Simulation summary

- rhombohedral VB3 (No. 166): TM mean atomic volume 8.3 A^3/atom
- MgScNi4 (F-43m): GGA-PBEsol mean atomic volume 12.9 A^3/atom
- monoclinic SnCl2 (No. 12): r²SCAN+rVV10 mean atomic volume 27.0 A^3/atom [experiment: SnCl2 (Pnma): volume = 26.49 Å³/atom (diffraction)]
- trigonal Pb2MgI6 (No. 162): r²SCAN+D3(BJ) mean atomic volume 40.6 A^3/atom
- CuIr3 (Cmmm), -2.4% uniaxial strain along [100]: PET-OMat-S (machine-learned potential) mean atomic volume 13.9 A^3/atom
- rhombohedral LaCuAuAg (No. 160): r²SCAN mean atomic volume 21.7 A^3/atom
- tetragonal CaSnS2 (No. 123), +1.5% (001) biaxial strain: BEEF-vdW mean atomic volume 25.4 A^3/atom
- trigonal GaAl2N3 (No. 156), -1% uniaxial deformation along [0001]: GGA-PBEsol mean atomic volume 10.7 A^3/atom
- monoclinic NaInS2 (No. 5): r²SCAN mean atomic volume 23.0 A^3/atom [experiment: NaInS2 (R-3m): volume = 20.76 Å³/atom (diffraction)]
- tetragonal CsCo2P2 (No. 139), -1.6% uniaxial deformation along [001]: GAM mean atomic volume 20.2 A^3/atom
- VMo (P4/mmm), 3 + 3 superlattice: r²SCAN mean atomic volume 14.4 A^3/atom
- tetragonal LaMnSi (No. 129): SevenNet-0 (machine-learned potential) mean atomic volume 20.7 A^3/atom